Calculated properties

Sn₂Ca₆O (Fm3̄m, #225), point defect Liᵢ | a hydrogen-like model (on r2SCAN's band mass) (remark: a hydrogen-like estimate) | defect donor level below the conduction band edge: 0.00 eV | deepest defect level measured from the nearest band edge: 0.00 eV
MgCa₂TeO₆ (C2/m, #12) | r2SCAN | K_0: 139 GPa
Ba₃Si₄P₆ (P2₁/m, #11) | r2SCAN+rVV10 | K_0: 58 GPa
La2PdAl4Ge2 (I4/mmm) | r2SCAN | net magnetization: 0.00 μ_B/atom
Ga₃CoEr₂(112̄1) surface (P6₃/mmc, #194) | r2SCAN | E_vac − E_F: 3.65 eV
NiFe₃Si (C2/m, #12) | r2SCAN | shear modulus of elasticity: 78 GPa | Young's modulus of elasticity: 207 GPa
GaNiY₂Ge₅(001) surface (Amm2, #38), without spin polarization | r2SCAN | E_surf: 1.13 J/m2
AlZn₅La₂ (Cmcm, #63) | r2SCAN+rVV10 | net magnetization: 0.00 μ_B/atom
Y3MgZn4 (P4/mmm) | r2SCAN+rVV10 | formation energy: -0.31 eV atom⁻¹
Ti₂Hf₃Ge₃(101̄1) surface (P6₃/mcm, #193) | r2SCAN | E_vac − E_F: 3.64 eV
DyKO₂ (R3̄m, #166), point defect V_{O}⁰, O-rich limit | r2SCAN | defect formation enthalpy ΔH_f: 7.19 eV
RuCd₃₁Se₃₂(001) surface (P1, #1) | r2SCAN | E_surf: 0.31 J/m2
K3SbSeS3 (Cmc21), (001) surface | r2SCAN | E_surf: 0.27 J/m2
Ti₂ZrO₆ (P1, #1), point defect V_{Ti}⁰, Ti-rich limit | r2SCAN | defect formation enthalpy ΔH_f: 13.47 eV
PbAgSbTe₃ (Imm2, #44) | r2SCAN+rVV10 | D_calc: 7.56 g cm⁻³ | E_hull (compound itself excluded from the hull): 41 meV/atom | E_coh: 2.94 eV atom⁻¹ | total DOS at the Fermi energy: 0.12 per eV per atom
SnCd₂O₄ (Pbam, #55) | HSE06 | calculated minimum direct band gap: 2.09 eV | calculated E_g^SOC: 2.05 eV
K₆OTe₂ (P3̄m1, #164) | HSE06 | calculated minimum direct band gap: 2.65 eV
CaMgGeO4 (Pnma) | r2SCAN | shear modulus of elasticity: 55 GPa | Young's modulus of elasticity: 139 GPa
cation-ordered rock-salt NbLi₃O₄ | r2SCAN | calculated minimum direct band gap: 4.48 eV
Ti₃SiN (Cmcm, #63) | r2SCAN | elongation of the Wulff polyhedron: 1.18 | flatness of the Wulff polyhedron: 1.02 | dominant facet family's share of the equilibrium crystal shape (ECS) area: 53 % | Wulff-shape surface energy Σγ_hkl A_hkl/ΣA_hkl: 2.168 J/m2 | formation energy of a 5-nanometer particle: -1.057 eV atom⁻¹ | equilibrium crystal shape (ECS) sphericity Ψ: 0.90
ordered Cd₀.₇₅Zn₀.₂₅Te (I4̄2m, #121), point defect Mnᵢ | the study of a defect (r2SCAN, against HSE06's band edges) | interstitial E_f at E_F = E_g/2 (elemental chemical potential): 0.57 eV
Ga₂CuTe₄ (I4̄2m, #121), point defect V_{Cu}⁰ | r2SCAN+rVV10 | change in net spin moment caused by a single vacancy: 0.72 μB
Pt₃Ta(021) surface (Pmmn, #59) | r2SCAN | E_surf: 2.21 J/m2
MnIrAl2 (P4/mmm) | r2SCAN | K_0: 141 GPa
LiMg6ScO8 (P4/mmm) | DD-r2SCANH | calculated band gap: 7.70 eV
TcLa₁₆O₁₆Se₃S₈ (Cm, #8) | r2SCAN | shear modulus of elasticity: 27 GPa | Young's modulus of elasticity: 73 GPa
Be (P63/mmc) | r2SCAN | K_0: 125 GPa; vs experimental value: bulk modulus 114 GPa (hcp, single crystal, 300 K, single-crystal XRD under compression)
Pm₂BaF₈ (C2/m, #12) | r2SCAN+rVV10 | formation energy: -4.44 eV atom⁻¹
AlAgTeS (I2₁2₁2₁, #24) | r2SCAN | net magnetization: 0.00 μ_B/atom
Zr₂HfN(001) surface (Cmc2₁, #36) | the study of a molecule's splitting in DFT (r2SCAN, on a path from the gas that only a learned potential relaxed) (remark: on the second side of (001)) | dissociative adsorption barrier of gas-phase H₂O (r2SCAN): 0.00 eV
CuTi₃O (Cmcm, #63) | r2SCAN | net magnetization: 0.00 μ_B/atom
Ni₃Zr₂(311) surface (Fdd2, #43), without spin polarization | r2SCAN | E_surf: 2.05 J/m2